Calculated properties

## RbBSe3 (P21/c), (001) surface, 11.9 Å film
HSE06@PBE results
calculated band gap: 2.55 eV

## diamond cubic Si, (111) surface plane, 18.9 Å film with H-terminated surfaces
HSE06@PBE results
calculated band gap: 1.44 eV
expt.: bulk Si (diamond cubic, Fd-3m): band gap 1.12 eV (300 K, absorptance spectroscopy with Tauc analysis)

## trigonal MoSSe (P3̄m1), two-dimensional (2D) nanosheet, 1-layer-thick film
optB88-vdW results
calculated band gap: 1.48 eV
expt.: MoSSe (P3m1): band gap 1.96 eV (film, 1 layer, 13 K, scanning tunnelling spectroscopy)

## CsPbIClBr (Pmmm)
PBE+D3 results
calculated band gap: 1.37 eV

## trigonal GaInSe₂ (P3̄m1), two-dimensional (2D) nanosheet, 2-layer stack
PBEsol+D3(BJ) results
calculated band gap: 1.08 eV

## cubic OsBe₃Mn₄Ti₈ (Pm3̄m)
DFT (PBE) results
calculated band gap: 0.00 eV

## alpha-quartz SiO2 (P3221), (0001) surface, 5.5 Å film
HSE06@PBE results
calculated band gap: 5.32 eV
expt.: bulk SiO2 (hexagonal, P3121): band gap 8.9 eV (direct)

## rhombohedral YLa (R3m), (112̄0) surface plane, 3.7 Å thick
rev-vdW-DF2 results
calculated band gap: 0.00 eV
expt.: bulk YLa (phase not stated): band gap 0 eV (a metal, no gap)

## tetragonal AgLi₄Cl₅ (I4/mmm)
hybrid DFT (HSE06) results
calculated band gap: 3.32 eV

## orthorhombic CsCNO (Pnma), (001) surface plane, 11.2 Å thick
HSE06@PBE results
calculated band gap: 5.68 eV

## monoclinic Ge₂BiSbSe₅ (Cm)
PBE+rVV10L results
calculated band gap: 0.23 eV

## orthorhombic SnTiZr₂N₄Cl₄ (Fmm2)
hybrid DFT (HSE06) results
calculated band gap: 2.36 eV